B2 AlRh (Pm-3m); GGA-PBE; density: 7.976 g/cm^3; average nearest-neighbor distance ⟨dNN⟩: 2.599 Å; a: 3.001 Å; average of the 8 shortest interatomic distances from the Al site: 2.599 Å; vs observed: density 8.1 g/cm³ (X-ray), a = 2.986 Å (CsCl type)
Zr3Ti2N5 (C2/m), +6.75% shear strain between [001] and [010]; r²SCAN; average nearest-neighbor distance ⟨dNN⟩: 2.141 Å; min. N–1NN distance: 2.094 Å; longest center-to-vertex distance in the N coordination polyhedron: 2.363 Å
fluorite-type SnO2 (Fm-3m), on the lattice of ZrO2; rigid-ion Morse (force field); VRH shear modulus G: 93.35 GPa; VRH Young's modulus: 245.2 GPa; stiffness matrix element C11: 594.1 GPa; stiffness matrix element C12: 31.02 GPa; stiffness matrix element C44: 34.61 GPa; vs observed: unstrained SnO2 (P42/mnm): shear modulus 101.7 GPa, Young's modulus 230 GPa (typical, dense ceramic)
Nb8As3P5 (Cm), under biaxial strain of +1% in the (001) plane; r²SCAN; total energy per atom referenced to zero strain: 3.045 meV atom⁻¹; average in-plane stress (σxx + σyy)/2 (tensile > 0): 2.966 GPa
CeNi4Sn (Cmmm); GGA-PBE; atomic volume: 15.7 Å3/atom
W3VSe6Te2 (P3m1); PBE+D3(BJ); atomic volume: 20.8 Å3/atom
Cs2RbMnF5 (P4/mbm); PBE+U; total magnetic moment per atom: 0.56 Bohr magnetons per atom
Pb3C2Ge (P3m1); PET-OMat-S (machine-learned potential); VRH shear modulus G: 18.45 GPa; VRH Young's modulus: 49.60 GPa; stiffness matrix element C11: 78.09 GPa; stiffness matrix element C12: 30.87 GPa; stiffness matrix element C13: 46.25 GPa; stiffness matrix element C33: 76.88 GPa
W2N (ditungsten nitride) (I41/amd); revTPSS; density of electronic states g(E) within roughly 0.2 eV on either side of the Fermi level: 0.570 states/eV per atom
Si5Ge3 (P-43m), under biaxial strain of -1.2% in the (111) plane; PW91; calculated band gap: 0.43 eV
KLiBi2O6 (R3); PBEsol+D3(BJ); CBM effective mass: 0.69 m_0
WMoS4 (P-6m2), uniaxial [11-20] strain of -2.4%; GFN1-xTB (tight binding); calculated minimum direct band gap: 1.248 eV; vs observed: unstrained WMoS4 (alloy, P63/mmc): smallest direct gap 1.92 eV (80 K, reflectance)